First-principles data

When Mn2 O4 Ti1 in Pnma is calculated with r2SCAN+U, the calculated E$_g$^dir is 2.96 eV. When Ta2O5 in C2 is calculated with HSE06, the calculated E$_g$^dir is 4.42 eV. In the lab, Ta2O5 (Amm2) shows a band gap of 4.0 eV (powder, diffuse reflectance). We ran HSE06 on CuZn3InS5 in P1 and found that its calculated E$_g$^dir is 2.22 eV and its calculated E$_g$ (with SOC) is 2.22 eV. We ran HSE06 on In2 O6 Sn1 Zn1 in R3 and found that its calculated E$_g$^dir is 3.04 eV. We ran r2SCAN+U on Mn5 O16 Pb3 V2 in P$\bar{3}$m1 and found that its calculated E$_g$^dir is 0.96 eV. We ran HSE06+D3 on Cl1 F1 H1 Tl1 in Ima2 and found that its calculated E$_g$^dir is 3.89 eV, its ρ is 5.07 g/cm³ and its decomposition energy ΔE$_d$ (compound minus competing phases) is 35 meV/atom. When β-CrAsO$_4$ is calculated with r2SCAN+U, the calculated E$_g$^dir is 2.43 eV. When Li7 O6 Sb1 in R3 is calculated with HSE06, the calculated E$_g$^dir is 5.74 eV and the calculated E$_g$ (with SOC) is 5.68 eV. We ran HSE06 on Al1 F4 Na1 in Cmcm and found that its calculated E$_g$^dir is 9.27 eV. When Be2 Mg1 Te3 in Cc is calculated with HSE06, the calculated E$_g$^dir is 3.09 eV, the ρ is 4.58 g/cm³ and the decomposition energy ΔE$_d$ (compound minus competing phases) is 47 meV/atom. We ran r2SCAN+rVV10 on ilmenite-type MgSnO$_3$ and found that its calculated E$_g$^dir is 3.74 eV. When Al1 Ge1 Te1 in R$\bar{3}$m is calculated with HSE06, the calculated E$_g$^dir is 1.30 eV and the calculated E$_g$ (with SOC) is 1.23 eV. We ran HSE06 on Si2Se in Cmcm and found that its calculated E$_g$^dir is 0.51 eV. We ran r2SCAN+U on H1 Na1 O8 P2 Ti1 in Pc and found that its calculated E$_g$^dir is 2.91 eV. We ran HSE06 on As1 In1 Se1 Zn1 in R3m and found that its calculated E$_g$^dir is 0.98 eV and its calculated E$_g$ (with SOC) is 0.85 eV. We ran HSE06 on S2 Tb1 in P2$_1$/c (remark: 4f levels left out) and found that its calculated E$_g$^dir is 1.82 eV. We ran HSE06 on cubic pyrochlore Y$_2$Ge$_2$O$_7$ and found that its calculated E$_g$^dir is 5.31 eV. We ran HSE06 on B1 K2 Li1 O3 in C2 and found that its calculated E$_g$^dir is 5.54 eV. When Hg2 S4 Si1 in I$\bar{4}$2m is calculated with HSE06, the calculated E$_g$^dir is 2.36 eV, the calculated E$_g$ (with SOC) is 2.09 eV, the ρ is 5.30 g/cm³ and the decomposition energy ΔE$_d$ (compound minus competing phases) is 1 meV/atom. We ran HSE06 on Cs1 S3 in P$\bar{1}$ and found that its calculated E$_g$^dir is 2.75 eV. When O6 Rh1 Y3 in R$\bar{3}$ is calculated with HSE06, the calculated E$_g$^dir is 3.87 eV. We ran HSE06 on K2SnTe2 in Cmc21 and found that its calculated E$_g$^dir is 1.76 eV. We ran HSE06 on Cd1 Ga1 Sb1 Te1 in R3m and found that its calculated E$_g$^dir is 0.60 eV. We ran r2SCAN on pyrochlore Mn$_2$Sb$_2$O$_7$ and found that its calculated E$_g$^dir is 0.53 eV.